Simulation summary

| Compound | Space group | Case | measured | Method | Remark | Result |
|---|---|---|---|---|---|---|
| TaTi3Mo4 | Pmm2 | - | - | HSE06 | - | density of states within about 0.2 eV of the Fermi level 0.659 states/eV per atom |
| NbW3 | #71 | pressurized to 4 GPa | - | optB86b-vdW | - | density of states within about 0.2 eV of the Fermi level 0.392 states/eV per atom; mean Fermi velocity 7.873 10⁵ m/s |
| Sr2Cr3As2O2 | #119 | pressurized to 4 GPa | - | MACE-MPA-0 (machine-learned potential) | without LO-TO splitting | highest zone-center phonon frequency 508 cm⁻¹ |
| Hf2Pt2GaSb | #122 | - | - | PBEsol | - | mean electron effective mass 0.80 electron masses |
| MgZnSSe | P63mc | at 4 GPa | - | GLLB-SC | - | calculated smallest direct gap 3.677 eV |
| WVC2 | #157 | - | - | rev-vdW-DF2 | - | formation energy 0.03 eV per atom |
| CsRbTe2 | #26 | - | - | r²SCAN | - | calculated smallest direct gap 1.343 eV |
| WTi2MoC4 | #160 | - | - | PBEsol | - | formation energy -0.47 eV per atom |
| ScPtNiIn | I-4m2 | - | - | HISS | - | calculated band gap 0.00 eV |
| hafnium diselenide | #166 | pressurized to 0.5 GPa | HfSe2 (1T, P-3m1) at ambient pressure: smallest direct gap = 2.02 eV (reflectivity) | HSE06+D3(BJ) | - | calculated smallest direct gap 2.194 eV |
| polar orthorhombic hafnium oxide | #29 | - | HfO2 (P21/c): volume = 11.53 Å³/atom (diffraction) | r²SCAN | - | volume 11.0 Å³ per atom |
| B3 aluminum arsenide | - | sheared by +1.5% between the [001] and [110] axes | - | r²SCAN | - | mean distance to the nearest neighbour 2.451 Å; shortest distance from Al to its first shell of neighbours 2.451 Å; longest distance from Al to its first shell of neighbours 2.466 Å |
| zinc-blende mercury selenide | - | -3% biaxial strain parallel to (111) | unstrained HgSe (F-43m): volume = 27.98 Å³/atom (diffraction) | Stillinger-Weber (force field) | - | volume 27.2 Å³ per atom |
| CoNi3Ga4Ge4 | #121 | -3.6% axial strain in the [110] direction | - | r2SCAN+rVV10 | - | volume 14.0 Å³ per atom |
| Al3PAs2 | #119 | +1.6% (110) biaxial strain, out-of-plane dimension fixed | - | HSE06 | - | calculated smallest direct gap 2.544 eV; energy relative to the unstrained cell 6.178 meV/atom; mean in-plane stress, positive in tension 2.757 GPa |
| PbMg2CdZn2Se6 | #8 | - | - | HSE06 | doubtful | hole mass (harmonic mean over directions) 1.262 m_e |